* monoclinic CaCu3AuAl8 in C2/m: DFT-PBEsol average volume per atom 15.6 Å3/atom
* trigonal LiBaBiCl6 in P312: SevenNet-l3i5 (machine-learned potential) average volume per atom 30.9 Å3/atom
* monoclinic Ta5Co in P2/m: DFT-r2SCAN average volume per atom 16.9 Å3/atom
* tetragonal Tl2MnBrCl5 in I4mm: DFT-r2SCAN average volume per atom 26.3 Å3/atom
* trigonal Sc3Rh2 in P-3m1: DFT-r2SCAN average volume per atom 19.6 Å3/atom
* trigonal Sc3As2S in P-3m1: DFT-r2SCAN average volume per atom 19.6 Å3/atom
* rhombohedral Sb2S2Te in R3m: rVV10 average volume per atom 27.9 Å3/atom
* cubic Cs2ScAgF6 in Fm-3m: DFT-HSE06 average volume per atom 18.7 Å3/atom
* tetragonal Y2VAsO8 in I-4m2: DFT-PBEsol average volume per atom 13.1 Å3/atom
* orthorhombic K2AgAuZrTe4 in C222: DFT-PBEsol average volume per atom 31.8 Å3/atom
* orthorhombic Gd2Pd4SiGe3 in Amm2: DFT-HSE06 average volume per atom 18.1 Å3/atom
* tetragonal Nb2Cu in P4/nmm: DFT-PBEsol average volume per atom 15.7 Å3/atom
* monoclinic Ag8CuSn2 in C2/m: HSEsol average volume per atom 17.3 Å3/atom
* BiO2 in C2/c: DFT-r2SCAN average volume per atom 14.3 Å3/atom; vs lab value: volume 13.98 Å³/atom (diffraction)
* tetragonal Mn4Fe2PbSi in P-4m2: PET-OMat-S (machine-learned potential) average volume per atom 12.6 Å3/atom
* monoclinic CaTa2NbO8 in Cm: MACE-MPA-0 (machine-learned potential) average volume per atom 14.9 Å3/atom